At the LDA level, CoSbS (space group P213) shows a calculated E_gap of 0.51 eV. Experiment gives CoSbS (Pbca) a band gap of 0.62 eV (single crystal, 10 K, absorption edge in optical conductivity).

At the HSE06@PBE level, the (100) surface of GaAl4P5 (space group Imm2) (3.9 Å film) shows a calculated E_gap of 2.94 eV.